| crystal | space group | system | functional | remark | result | expt. |
|---|---|---|---|---|---|---|
| TiAgAl3 | P3m1, trigonal | under 15 GPa | r²SCAN | - | cell volume per atom 16 Å³/atom | - |
| Na2Hg2CaBi2 | R-3m | +2% biaxial strain in the (0001) plane | TM | - | average DOS within approximately ±0.2 eV of the Fermi level 0.342 states/eV per atom | - |
| AuPbSb | F-43m | - | PBEsol | - | cell volume per atom 27 Å³/atom | - |
| Cu2CaSiS3Se | Cm, monoclinic | - | r²SCAN | - | harmonic mean of the directional hole effective masses 0.743 m_e; Voigt–Reuss–Hill shear modulus 20.86 GPa; aggregate Young's modulus Y (VRH) 56.67 GPa; Poisson's ratio (Voigt–Reuss–Hill average) 0.358; longitudinal sound velocity vl (polycrystalline) 5.003 km/s | - |
| Ir8Si | I4/mmm, tetragonal | - | PBEsol | - | average DOS within approximately ±0.2 eV of the Fermi level 1.114 states/eV per atom; Voigt–Reuss–Hill shear modulus 132.7 GPa; aggregate Young's modulus Y (VRH) 354.0 GPa; elastic constant C11 592.0 GPa; elastic constant C12 224.3 GPa; elastic constant C13 259.0 GPa | - |
| PdFe4Co4Ni | P4mm, tetragonal | - | PBEsol+DMFT | - | theoretical band-gap energy 0.0 eV | - |
| Pb5SnS6 | P2/m, monoclinic | - | HSE06 | - | theoretical band-gap energy 0.5 eV | - |
| Sn3Sb2Se3Te3 | C2/m, monoclinic | - | PBEsol | - | formation energy -0.2 eV/atom | - |
| Sr2Ca2Sb2Se | I4/mmm, tetragonal | - | BEEF-vdW | - | formation energy -1.2 eV/atom | - |
| delta-molybdenum mononitride | P63mc, hexagonal | - | HSE12s+SOC | - | theoretical band-gap energy 0.0 eV | band gap 0 eV (a metal, no gap) |
| CsNaMgCdBi2 | Pmm2 | - | HSE06 | - | density 5.370 g cm⁻³; mean nearest-neighbor separation 3.200 Å; a 4.800 Å; lattice parameter b 4.819 Å; c lattice constant 9.500 Å; mean bond length between the Cs site and its 9 nearest neighbours 4.067 Å | - |
| Sc3Co4Zn | R-3m, rhombohedral | - | PET-OMat-S (machine-learned potential) | - | Voigt–Reuss–Hill shear modulus 58.22 GPa; aggregate Young's modulus Y (VRH) 150.9 GPa; elastic constant C11 203.6 GPa; elastic constant C12 87.00 GPa; elastic constant C13 80.19 GPa; elastic constant C33 205.4 GPa | - |
| HfSnPt2S8 | C2/m, monoclinic | - | PET-OMat-S (machine-learned potential) | - | wavenumber of the lowest-lying optical phonon at the Brillouin zone centre (negative if imaginary) -53.74 cm^-1 | - |
| Pd2AuTl | P42/mmc | at 2 GPa | r²SCAN | - | average DOS within approximately ±0.4 eV of the Fermi level 0.344 states/eV per atom | - |
| LuNb2Al4 | I4/mmm, tetragonal | - | optB88-vdW | - | average DOS within approximately ±0.2 eV of the Fermi level 0.490 states/eV per atom | - |
| Fe2PtAlC | P4/mmm, tetragonal | - | LDA | doubtful | cell volume per atom 11 Å³/atom | - |
| Ba2AlO4 | I4/mmm, tetragonal | - | r²SCAN+D4 | - | formation energy -2.8 eV/atom | - |
| LaAgZn2Si | Imm2 | - | PBEsol | - | cell volume per atom 19 Å³/atom | - |
| Sn2Hg2SeTe3 | Cmmm | - | r²SCAN | - | cell volume per atom 29 Å³/atom | - |
| In4SeS | Amm2, orthorhombic | +1.5% equibiaxial strain in (001) | mBEEF | - | average DOS within approximately ±0.2 eV of the Fermi level 0.216 states/eV per atom | - |
| VAg4 | C2/m, monoclinic | - | r²SCAN | - | average DOS within approximately ±0.4 eV of the Fermi level 0.553 states/eV per atom; largest single-site spin moment (m_max) 2.721 μ_B | - |
| Y3Ni2MnAl3 | P-62m, hexagonal | - | PBEsol+SOC | - | magnetic moment per atom 0.3 μB per atom | - |
| Rb2PbTe2 | Ibam | - | r²SCAN | - | theoretical smallest direct gap 1.866 eV | - |
| KMgSbBr2Cl4 | C2, monoclinic | - | HSE06 | - | a 6.938 Å; lattice parameter b 11.74 Å; c lattice constant 7.081 Å; density 2.809 g cm⁻³; mean nearest-neighbor separation 2.645 Å; β angle of the conventional unit cell 93.54 ° | - |